Simulation summary

vdW-DF2 predicts that GeSi2O6 [C2] (-1.5% biaxial strain in the (001) plane) (remark: doubtful) has a direction-averaged hole mass mh (harmonic mean) of 3.760 mₑ.
DFT-LDA predicts that BaSrTi2O6 [P4/mmm] (+2.4% biaxial strain in the (110) plane) (remark: doubtful) has a direction-averaged hole mass mh (harmonic mean) of 1.157 mₑ.
PBE+D3(BJ) gives ZnGeN2 [No. 160] a C44 of 68.48 GPa.
PET-OMAD-S (machine-learned potential) predicts that Cs2AgInBr3Cl3 [No. 63] has a shear modulus (VRH average) of 11.53 GPa, an aggregate Young's modulus Y (VRH) of 30.22 GPa, an ω_max(Γ) of the simulation cell of 248.7 cm⁻¹, a ΔE vs. Fmm2 order of 14.88 meV atom⁻¹, a νH of 0.311 and a polycrystalline longitudinal sound velocity of 3.037 km s⁻¹.
GGA-PBE gives Ni5Ge3 [C2/c] (-3% biaxial strain in the (100) plane) a N(E) within ~0.4 eV of EF of 0.516 states/eV per atom, a strain energy of 17.95 meV atom⁻¹ and a half-trace of the in-plane stress tensor (compression negative) of -8.162 GPa.
GFN1-xTB (tight binding) predicts that ordered Sn0.1Si0.4Ge0.5 [No. 82] (+1.6% uniaxial strain parallel to [001]) has a direction-averaged hole mass mh (harmonic mean) of 0.180 mₑ, a strain energy of 1.390 meV atom⁻¹ and a uniaxial tensile stress (negative in compression) of 1.177 GPa.
PET-OMat-S (machine-learned potential) predicts that Ta2HfN3 [P-6m2] has a C44 of 158.2 GPa, a νH of 0.292, a polycrystalline longitudinal sound velocity of 5.776 km s⁻¹, a transverse elastic wave velocity in the polycrystal of 3.133 km s⁻¹ and a θD from elastic constants of 463.8 K.
GGA-PBE gives In3Ga2AlP6 [No. 8] (constrained to the In3Ga2AlAs6 lattice) an average distance from each atom to its closest neighbor of 2.526 Å and a P-site bond length averaged over the 4 nearest neighbours of 2.584 Å.
GGA-PBEsol gives Cu3In5Sn3Sb [Amm2] (+0.8% uniaxial strain along [010]) a unit-cell edge length a of 4.477 Å, a length of lattice vector b of 9.374 Å, a lattice parameter c of 13.33 Å, a mass per unit volume of 7.376 g cm⁻³, an average distance from each atom to its closest neighbor of 2.733 Å and a distance from indium to the closest atom in its first coordination shell of 2.678 Å.
GGA-PBE gives HfSn3O8 [No. 47] (under an applied pressure of 6 GPa) a calculated Eg of 1.17 eV.
GGA-PBE predicts that gamma-TiAl (under an applied pressure of 3 GPa) (remark: without LO-TO splitting) has a top zone-centre optical mode of 317 cm⁻¹.
SevenNet-0 (machine-learned potential) gives Ti4Al2CN [No. 164] an average volume per atom of 13.6 Å^3/atom.
GW (G₀W₀@PBE) predicts that wurtzite BN (-2.4% uniaxial strain parallel to [11-20]) has a calculated Eg of 6.54 eV. Experiment gives unstrained BN (hexagonal, P63/mmc) a band gap of 5.97 eV (single crystal).
rev-vdW-DF2 predicts that NbPtSe2Te2 [No. 10] has a mass per unit volume of 7.692 g cm⁻³, an average distance from each atom to its closest neighbor of 2.641 Å, a unit-cell edge length a of 6.092 Å, a length of lattice vector b of 3.714 Å, a lattice parameter c of 6.704 Å and an angle between the a and c axes of the conventional cell of 93.77 degrees.
GGA-PBE gives ordered W0.5Mo0.5N [No. 156] a N(E) within ~0.2 eV of EF of 0.678 states/eV per atom, an average Fermi velocity of 3.508 10⁵ m/s, a direction-averaged ωp of 5.002 eV, an ab-plane unscreened plasma frequency of 4.440 eV, a bare c-axis plasma frequency ωp,c of 5.969 eV and a ρ0λ averaged over transport directions of 9.339 10⁻¹⁶ Ω m².
PBE+D3(BJ) predicts that brucite-type H2CdO2 ((0001) biaxial strain, ε = -1.6%) has an average volume per atom of 9.8 Å^3/atom. Experimentally, unstrained H2CdO2 (Cm) has a volume of 9.85 Å³/atom (diffraction).